Simulation summary

a Pourbaix diagram (r2SCAN, with tabulated energies of ions and oxides) gives Pd3CuZn5 [C2/m] (pH: 5) a thermodynamic driving force for aqueous decomposition at pH 5 and a potential of 0.7 V of 1.13 eV atom⁻¹, a fraction of non-O, non-H atoms dissolved or released as gas at pH 5 and 0.7 V of 67 % and a volume of O-bearing solid corrosion products normalized to the volume of material consumed (pH 5, 0.7 V) of 0.0.